First-principles data

[RS-DDH] YInO3 (space group P63cm), As substituting for In, 1 in 6: theoretical max. energy gap near EF = 3.265 eV, theoretical energy gap between occupied and unoccupied states = 3.265 eV; vs lab value: undoped YInO3 (P63cm): band gap = 3.8 eV (powder, diffuse reflectance edge)
[GGA-PBEsol] SrGeF, thin (11-20)-oriented layer, about 8 Å thick (on the ordered crystal's own axes), with Pb for the outermost Ge: E_vac − E_VBM = 3.49 eV
[HSE] FePt2(11-20) surface (space group P63/mmc), 8.6 Å film (remark: doubtful): spin polarization around the Fermi energy = -28.05 %
[r2SCAN+rVV10] Pb2CdO2I2 (space group C2/m): cell length a = 12.54 Å, b = 4.020 Å, c = 8.349 Å, ρ = 7.589 g cm⁻³, mean nearest-neighbor separation = 2.462 Å, cell angle beta (conventional cell) = 122.3 degrees
[HISS] LaFeO3 (space group Pnma), bromine dopant on an oxygen site (Br_O) (5-fold site), 1 in 24 (remark: doubtful): M_tot per cell = 25 Bohr magnetons
[r2SCAN+D3(BJ)] Cs4RuO4 (space group I4/m) (remark: not the ground state; doubtful): hole eff. mass (directional harmonic avg.) = 3.136 mₑ
[r2SCAN+D3(BJ)-ATM] hexagonal InGaO3, phosphorus dopant on an indium site (P_In), 1 in 8: theoretical max. energy gap near EF = 1.002 eV, theoretical energy gap between occupied and unoccupied states = 0.867 eV; vs lab value: undoped InGaO3 (β-Ga2O3 type, C2/m): band gap = 3.3 eV (approximate)
[r2SCAN+rVV10] Mg5MnS6 (space group C2/m), neutral magnesium vacancy (V_Mg) (site 2 of 3), 36-atom cell, from the pure elements: formation energy E_f = 4.18 eV
[HSE] In3Al3PAs5 (space group Pm), sulfur dopant on an arsenic site (S_As) (site 3 of 5), 1 in 10: theoretical max. energy gap near EF = 1.069 eV, theoretical energy gap between occupied and unoccupied states = 0.000 eV
[r²SCAN] MoPt15N32 (space group R-3): cell length a = 13.68 Å, c = 8.380 Å
[MACE-MPA-0 (machine-learned potential)] IrB2 (space group Pmmn) (remark: doubtful: it relaxed to a cell whose proportions differ from the given one's by over 8%): ΔHf = -0.14 eV per atom
[HSE] YBiV2O8(100) surface (space group I-4m2), 3.6 Å film: theoretical energy band gap = 4.65 eV; vs lab value: bulk Bi0.5Y0.5VO4 (alloy, I41/amd): band gap = 2.7 eV (diffuse reflectance onset)
[HISS] HfCo4As2(100) surface (space group P42/mnm), 3.5 Å film: density of states within about 0.2 eV of the Fermi energy = 0.134 states/eV per atom, spin polarization around the Fermi energy = 34.49 %, largest on-site spin moment = 2.121 Bohr magnetons
[HSE] In2Al2N3P (space group Pm): theoretical energy gap between occupied and unoccupied states = 0.075 eV
[SevenNet-l3i5 (machine-learned potential)] Sc4AlInSi4 (space group P4/m): incompressibility = 89 GPa
[GGA-PBEsol] ScCoRhSn (space group Pmmm): net magnetic moment μ = 0.15 μB per atom